Simulation summary

DFT (r2SCAN) run on Ga5AlP2As4 (R3), +3.6% uniaxial strain along [1-100], other dimensions held (remark: without LO-TO splitting) finished: highest-frequency Γ mode without LO–TO splitting = 397 cm⁻¹
DFT (r2SCAN) run on ordered Ga0.625In0.375Sb (P3m1) finished: lowest zone-centre optic mode frequency (negative when imaginary) = 20.67 cm⁻¹
r2SCAN+rVV10 run on Ba3Sb2S4Te2 (R-3m) finished: lowest zone-centre optic mode frequency (negative when imaginary) = 19.14 cm⁻¹
hybrid DFT (HSE06) run on Ti2SiN (R-3m) finished: enthalpy of formation = -1.2 eV atom⁻¹
DFT (r2SCAN) run on NaAuS3 (C2/c) finished: calculated bandgap = 1.7 eV
DFT (r2SCAN) run on BaCa3Ag4Sn4 (C2) finished: calculated bandgap = 0.0 eV
DFT (r2SCAN) run on VAu5 (P2/m) finished: average DOS within approximately ±0.4 eV of the Fermi level = 0.471 states/eV per atom, maximum local spin moment = 2.664 μ_B
DFT (LDA) run on TiMoCo6 (P4/mmm) finished: calculated bandgap = 0.0 eV
DFT-PBEsol run on RbBaBi (P4/nmm) (remark: doubtful) finished: total (electronic + ionic) dielectric constant = 10
hybrid DFT (HSE06) run on InYCu4 (F-43m) finished: enthalpy of formation = -0.3 eV atom⁻¹
evGW@r2SCAN run on ordered Mg0.25Zn0.75O (I-42m), uniaxial strain ε = +0.5% along [100] finished: calculated direct band gap = 4.147 eV; vs observed: Mg0.25Zn0.75O (alloy, P63mc): band gap = 3.83 eV (film, optical absorption)
HISS+SOC run on BaCaSn2Te4 (P2/m) finished: calculated bandgap = 1.5 eV
DFT-PBEsol run on Zn3Al2S5Se (R3) (remark: without LO-TO splitting) finished: highest-frequency Γ mode without LO–TO splitting = 430 cm⁻¹
hybrid DFT (HSE06) run on Li6TeO6 (R-3) finished: calculated direct band gap = 5.461 eV
DD-r2SCANH run on Hf2TiSiO8 (I-4m2), at 6 GPa finished: calculated direct band gap = 6.654 eV
BEEF-vdW run on ZnPt2In (Pmm2) finished: lowest zone-centre optic mode frequency (negative when imaginary) = 33.71 cm⁻¹